Calculated properties

ordered In<sub>0.5</sub>Ga<sub>0.25</sub>Al<sub>0.25</sub>P (P3m1, trigonal), (11-20) surface plane, 10.1 Å slab; r2SCAN meta-GGA; EA 3.77 eV
CuAl<sub>7</sub> (P2/m, monoclinic); GGA-PBEsol; lattice parameter a 4.791 angstrom; b 2.854 angstrom; cell parameter along the c axis 9.187 angstrom
ordered PbCd<sub>0.5</sub>Hg<sub>1.5</sub>SeTe<sub>2</sub> (Cm, monoclinic); r2SCAN meta-GGA; hole effective mass (harmonic mean over directions) 0.565 m_0; alloy formation enthalpy from the Cm parent compounds PbCd<sub>2</sub>SeTe<sub>2</sub> and PbHg<sub>2</sub>SeTe<sub>2</sub> 3.352 meV/atom
CaMg<sub>2</sub>P<sub>2</sub>O<sub>8</sub> (R3m, rhombohedral); GGA-PBE; formation energy -2.47 eV atom⁻¹
stannic oxide (P3<sub>2</sub>21, trigonal); DFT-LDA; atomic volume 15.4 Å^3/atom; vs measured: SnO2 (P42/mnm): volume 11.92 Å³/atom (diffraction)
SrCa<sub>2</sub>PbO (P4/mmm, tetragonal); PBE+D3(BJ); maximum phonon frequency at Γ (simulation cell) 312.4 cm^-1
beryllium aluminum oxide (P2<sub>1</sub>/m, monoclinic); GGA-PBE; hole effective mass (harmonic mean over directions) 2.366 m_0; Voigt–Reuss–Hill shear modulus 65.75 GPa; Hill-averaged Young's modulus 173.0 GPa; maximum phonon frequency at Γ (simulation cell) 890.4 cm^-1; Poisson's ratio (Voigt–Reuss–Hill average) 0.316; v<sub>L</sub> (polycrystal) 9.260 km/s; vs measured: BeAl2O4 (chrysoberyl): shear modulus 160 GPa (single crystal, 298 K, isotropic aggregate value); BeAl2O4 (Pnma): Young's modulus 446 GPa, Poisson's ratio 0.3; BeAl2O4 (olivine, Pnma): longitudinal speed of sound 11.011 km/s (298 K, Hill average from single-crystal constants, ultrasonic pulse)
hexagonal perovskite rubidium nickel chloride, neutral Cl vacancy, simulation box of 30 atoms; GGA-PBE; calculated largest gap near E<sub>F</sub> 0.450 eV; calculated HOMO-LUMO gap 0.313 eV